Simulation summary

Within PET-OMAD-S+D3(BJ) (machine-learned potential), rhombohedral Ga₂S₃ (space group R3̄m, No. 166) is found to have a volume of 17.6 Å³ per atom. Measurements on Ga2S3 (Cc) find a volume of 21.34 Å³/atom (294 K, diffraction).